Computed values

| Compound | Symmetry | Case | Method | Remark | Result | lab value |
|---|---|---|---|---|---|---|
| lithium nickel phosphide LiNiP | Pnma, No. 62 | - | GGA-PBE | - | enthalpy of formation -0.7 eV per atom | - |
| LiMn2S4 | Fd-3m | - | SevenNet-0 (machine-learned potential) | - | enthalpy of formation -0.7 eV per atom | - |
| rubidium silver fluoride RbAgF3 | Pm-3m, No. 221 | - | r²SCAN | - | enthalpy of formation -2.1 eV per atom | - |
| Hf2ZrGeO8 | Amm2, No. 38 | - | GGA-PBE | doubtful | hole conductivity effective mass (directional harmonic mean) 1.879 m_e | - |
| SnSe2 | Pa-3 | - | PBE+D3(BJ) | - | V/N 25 Å^3/atom | SnSe2 (P-3m1): volume 25.64 Å³/atom (diffraction) |
| ordered HgS0.25Se0.75 | Pm, No. 6 | - | GGA-PBEsol | - | wavenumber of the lowest-lying optical phonon at the Brillouin zone centre (negative if imaginary) 17.33 cm⁻¹ | - |
| lithium titanium oxide Li2TiO3 | Immm, No. 71 | +3.38% shear deformation between [001] and [100] | GW (G0W0@PBEsol) | - | calculated minimum direct band gap 4.335 eV | - |
| calcium tin oxide Ca2SnO4 | Pbam, No. 55 | under uniaxial strain of -1.5% in the [001] direction | HSE06@PBE | - | calculated minimum direct band gap 4.413 eV | unstrained Ca2SnO4 (Pbam): band gap 5.05 eV |
| In3PSb2 | P3m1, No. 156 | - | SevenNet-0 (machine-learned potential) | - | V/N 33 Å^3/atom | - |
| indium silver oxide In3Ag5O4 | Cm, No. 8 | - | MACE-MPA-0 (machine-learned potential) | doubtful: it relaxed to a cell whose proportions differ from the given one's by over 8% | wavenumber of the lowest-lying optical phonon at the Brillouin zone centre (negative if imaginary) -35.06 cm⁻¹ | - |
| CoAg2Cu intermetallic | Pmm2, No. 25 | external pressure of 3 GPa | WC | - | total magnetic moment per atom 0.4 Bohr magnetons per atom | - |
| ordered Cs1.5K0.5AgAs | Pm, No. 6 | - | GGA-PBE | - | average of the 2 shortest interatomic distances from the As site 2.564 Å | - |
| Co | Fm-3m, No. 225 | - | CHGNet 0.3.0 (machine-learned potential) | - | V/N 11 Å^3/atom | volume 11.17 Å³/atom (diffraction) |
| MgHfO3 | Cmce | - | LAK | - | hole conductivity effective mass (directional harmonic mean) 1.465 m_e | - |
| M'-YTaO4 | - | - | GGA-PBE | - | structural energy difference relative to the C2/m form -53.22 meV atom⁻¹ | - |
| KMnAs3O9 | P-6c2, No. 188 | - | PBE+U | - | V/N 17 Å^3/atom | - |